DFT results

At the CAM-B3LYP level, hexagonal ordered Mg0.5Zn0.5O (P-6m2, hexagonal) (ε_[1-100] = +2.4%, uniaxial) shows a theoretical bandgap of 6.00 eV. As measured, Mg0.5Zn0.5O (alloy, P63mc) has a band gap of 4.5 eV (film).